DFT results

crystal	symmetry	theory	volume [Å³/atom]	observed
Nb2Co2SnPb	P-4m2, no. 115	SevenNet-0+D3(BJ) (machine-learned potential)	18	-
TiNbO4	Cmmm	LDA	11	-
RhCo	P-6m2, no. 187	PET-OMat-S (machine-learned potential)	13	-
silver bismuth sulfide (AgBiS2)	R-3m, no. 166	PET-OMAD-S+D3(BJ) (machine-learned potential)	20	AgBiS2 (P-3m1): volume 22.79 Å³/atom (diffraction)
VGeO4	Cmmm, no. 65	MACE-MPA-0 (machine-learned potential)	10	-
CoAg2Cu	C2/m	EAM (force field)	15	-
FeCoNi2B2	Fmm2, no. 42	PET-OMat-S (machine-learned potential)	9	-
Sn3SeTe2	P-3m1	PBEsol	29	-
BaSrTiO4	I4mm	SevenNet-l3i5 (machine-learned potential)	15	-
osbornite (titanium nitride)	-	PET-MAD-S 1.6 (machine-learned potential)	10	volume 9.51 Å³/atom (diffraction)
Al2InGaO6	R3	SevenNet-l3i5 (machine-learned potential)	10	-
Pb6SeS5	C2/m	PET-OMat-S (machine-learned potential)	28	-
NaCl-type lanthanum arsenide	-	PBE	30	volume 28.72 Å³/atom (diffraction)
Al4N3As	Amm2, no. 38	PET-OMat-S (machine-learned potential)	13	-
GeSi2O6	C222	SevenNet-l3i5 (machine-learned potential)	15	-
Fe4Ni3	C2/m	PBE	11	-
ZrSnSe4	P2/m	PBE+D3(BJ)	25	-
tetragonal germanium disulfide	I-42d, no. 122	PBEsol	23	volume 22.88 Å³/atom (diffraction)
PbGe2Si9C12	P3m1, no. 156	GFN1-xTB (tight binding)	12	-
ordered HfS0.75Se1.25	Cm, no. 8	PBE+D3(BJ)	23	-
TiSiC2	P63mc, no. 186	PET-OMAD-S (machine-learned potential)	12	-
zinc-blende Si0.5Ge0.5	F-43m, no. 216	r2SCAN	21	-
rhombohedral BiAlO3	R3c	SevenNet-0 (machine-learned potential)	11	-
In6AlBN2P6	Imm2, no. 44	PBE	21	-
HgSnSe3	P3m1	PBE+D3(BJ)	25	-
InAlO3	R32, no. 155	revPBE	11	-
Sr2TiSnO6	Fm-3m, no. 225	PW91	13	-
ordered Sn0.25Si0.75	P3m1, no. 156	LDA	23	-
NiRu	P4/mmm	PBEsol	12	-
FeCo3Si4	R3, no. 146	PBEsol	11	-
Th3Sc	Pm-3m	r2SCAN	31	-
BiSb3SeTe5	P1	revPBE+D3(BJ)	30	-